{"formula": "NbRuGe", "sg": "P-6m2", "xc": "PET-OMAD-S (machine-learned potential)", "elastic stiffness c44 [GPa]": 55.76, "Hill-averaged Poisson ratio": 0.338, "speed of sound (longitudinal, polycrystalline) [km/s]": 5.614, "aggregate shear-wave velocity VS [km/s]": 2.780, "Debye characteristic temperature from elastic data [K]": 376.1}
{"formula": "B3 MgTe", "case": "uniaxial strain ε = +1% along [001]", "xc": "GW (G₀W₀@r2SCAN)", "calculated direct band gap [eV]": 3.990, "measured": "unstrained MgTe (F-43m): band gap = 3.6 eV"}
{"formula": "BiRbK₂F₆", "sg": "R3", "xc": "PBEsol", "low-frequency dielectric constant": 6.3}
{"formula": "InAl3N2As2", "sg": "P3m1", "xc": "r2SCAN", "V/N [Å3/atom]": 17.5}
{"formula": "chalcopyrite-type NaPN₂", "xc": "PBEsol", "effective mass of electrons [m_0]": 0.88}
{"formula": "Na₃Fr₂I₂Cl₃", "sg": "Cm", "xc": "r2SCAN", "⟨ε∞⟩": 2.654, "orientationally averaged refractive index in the long-wavelength limit": 1.629}
{"formula": "YScIn2N4", "sg": "P4mm", "xc": "PBEsol", "V/N [Å3/atom]": 12.7}
{"formula": "GeSi₁₃", "sg": "R3m", "xc": "r2SCAN+rVV10", "directionally averaged hole effective mass (harmonic mean) [m_0]": 0.217}
{"formula": "PdAgTi₄Zr₆", "sg": "I4/mmm", "xc": "PBEsol", "elastic stiffness c33 [GPa]": 134.6, "elastic stiffness c44 [GPa]": 62.81, "Hill-averaged Poisson ratio": 0.347, "speed of sound (longitudinal, polycrystalline) [km/s]": 4.894, "aggregate shear-wave velocity VS [km/s]": 2.368, "Debye characteristic temperature from elastic data [K]": 295.9}
{"formula": "Ag₂NiSi", "sg": "I4/mmm", "xc": "HSE06", "elastic stiffness c44 [GPa]": 38.66}
{"formula": "Sn₄Ge₂Si₃C₃", "sg": "P1", "xc": "PBEsol", "remark": "doubtful: it relaxed to a cell whose proportions differ from the given one's by over 8%", "mean density of states in a window of roughly ±0.4 eV centred on EF [states/eV per atom]": 0.176, "isotropic shear modulus μ (Hill approximation) [GPa]": 42.70, "aggregate Young's modulus Y (VRH) [GPa]": 109.4, "maximum zone-centre phonon frequency ω_max of the modelled cell [cm⁻¹]": 581.7, "mixing energy relative to Ge₂SiC and Sn₂SiC in the R3m structure [meV per atom]": 14.35, "Hill-averaged Poisson ratio": 0.282}
{"formula": "MnIrRhSn", "sg": "Pmmm", "xc": "PBEsol", "remark": "not the ground state", "V/N [Å3/atom]": 15.1}
{"formula": "AlCuTe₂", "sg": "R3m", "xc": "r2SCAN", "ΔEf [eV per atom]": -0.35}
{"formula": "TlLi₂AsBr₆", "sg": "R3̄", "xc": "HSE06", "V/N [Å3/atom]": 31.6}
{"formula": "Na₃Fr₂Br₂Cl₃", "sg": "Cm", "xc": "r2SCAN", "remark": "doubtful", "directionally averaged hole effective mass (harmonic mean) [m_0]": 3.994}
{"formula": "BaAl2Se4", "sg": "I4/m", "xc": "PBEsol", "remark": "doubtful", "directionally averaged hole effective mass (harmonic mean) [m_0]": 0.822}